[DFT-PBEsol] FeRu (R-3m) (remark: not the ground state): volume = 12.2 Å³/atom
[PBE+D4] hexagonal cadmium telluride (P63mc): volume = 34.6 Å³/atom [expt.: CdTe (F-43m): volume = 34.01 Å³/atom (diffraction)]
[DFT-PBEsol] CsRbZrBr3I3 (C2): volume = 38.5 Å³/atom
[PET-OMat-S (machine-learned potential)] Sc2ZnPb (P4/mmm), +4.5% uniaxial strain along [100]: volume = 21.7 Å³/atom